Computed values

An oxygen atom occupying a nitrogen lattice site in VTiCN (space group R3m, no. 160) (25% O) was studied in DFT (PBEsol), where its lattice constant a equals 2.954 Å, its unit cell dimension c equals 14.55 Å, its average distance from the impurity site to the 6 nearest atoms equals 2.189 Å and its per-atom volume change ΔV/V_0 equals 0.914 %.
The (1 1 0) surface of rutile germanium(IV) oxide (6.3 Å film) was studied in HSE06@PBE, where its theoretical band gap equals 3.58 eV. Measurements on bulk GeO2 (rutile, P42/mnm) find a band gap of 4.68 eV (10 K, optical absorption).